Simulation summary

At the MS-PBEl level, Rb2TeO2F4 (space group I4/m) (-0.8% uniaxial strain along [001]) shows a volume of 21.4 Å³/atom.
According to DFT-HSE06, the Ti-Ta-Mn-Pt compound TiTaMnPt (space group F-43m, No. 216) has a volume of 15.0 Å³/atom.
At the DFT-PBEsol level, barium calcium gold phosphide (BaCaAu₂P₂) (space group P-3m1, No. 164) shows a volume of 22.4 Å³/atom.
According to vdW-DF2, the Sr-Au-Ga compound SrAu₂Ga (space group R-3m, No. 166) (remark: doubtful: it relaxed to a cell whose proportions differ from the given one's by over 8%) has a volume of 27.3 Å³/atom.
At the DFT (LDA) level, the Cu-Hg-Al compound CuHgAl₄ (space group P4/mmm, No. 123) shows a volume of 17.3 Å³/atom.
According to DFT-r2SCAN, the Co-Al compound CoAl₄ (space group I4/m, No. 87) has a volume of 13.8 Å³/atom.
According to SevenNet-0 (machine-learned potential), ordered Sn₀.₅Ge₀.₅Te (space group Cm, No. 8) has a volume of 30.9 Å³/atom.
According to DFT-HSE06, the Ni-Pd-Au-In compound NiPdAu₂In₈ (space group I4/mmm, No. 139) has a volume of 22.1 Å³/atom.
At the PET-OMAD-S+D3(BJ) (machine-learned potential) level, InGa5BAs7 (space group R3m) (+1.5% uniaxial strain along [0001]) shows a volume of 21.6 Å³/atom.
At the DFT (LDA) level, γ-magnesium orthosilicate shows a volume of 9.2 Å³/atom. Experimentally, it has a volume of 9.36 Å³/atom (diffraction).
At the DFT-PBEsol level, magnesium indium chloride (MgInCl₃) (space group Pm-3m, No. 221) shows a volume of 23.9 Å³/atom.
According to DFT-r2SCAN, iron cobalt germanide (Fe₂CoGe) (space group P4/mmm, No. 123) (remark: doubtful) has a volume of 12.2 Å³/atom.